Simulation summary

KNO₃ in R3m, No. 160, (10-10) in-plane biaxial strain of -0.5% by r²SCAN => cell length c 8.648 angstrom, ρ 2.263 g cm⁻³, mean nearest-neighbour distance 1.564 angstrom, minimum first-shell coordination distance d_min of O 1.261 angstrom, largest O–ligand distance in the first coordination shell 1.262 angstrom, ε⊥ (normal to the (10-10) plane) 0.400 % [observed: unstrained KNO3 (R3m): a = 5.433, c = 8.825 Å (single crystal, 123 K, single-crystal X-ray diffraction); unstrained KNO3 (niter, Pnma): density = 2.104 g/cm³ (calculated from unit cell, X-ray)]
Mg2SSe in P-4m2, +0.5% biaxial strain in the (100) plane by r²SCAN => cell length c 5.816 angstrom, ρ 2.710 g cm⁻³, mean nearest-neighbour distance 2.492 angstrom, minimum first-shell coordination distance d_min of S 2.469 angstrom, largest S–ligand distance in the first coordination shell 2.474 angstrom, ε⊥ (normal to the (100) plane) -0.432 %
ZnCd₂BeS₄ in R3m, No. 160, uniaxially strained by +1.2% along [11-20] by r²SCAN => cell length c 38.86 angstrom, ρ 4.201 g cm⁻³, mean nearest-neighbour distance 2.322 angstrom, minimum first-shell coordination distance d_min of Be 2.063 angstrom, largest Be–ligand distance in the first coordination shell 2.338 angstrom, average Poisson strain -0.382 %
TlCs₄I₄Cl in I4, No. 79, uniaxially strained by +0.8% along [100] by HSE06 => cell length c 7.770 angstrom, ρ 3.885 g cm⁻³, mean nearest-neighbour distance 3.461 angstrom, minimum first-shell coordination distance d_min of Tl 3.004 angstrom, largest Tl–ligand distance in the first coordination shell 3.004 angstrom, average Poisson strain -0.195 %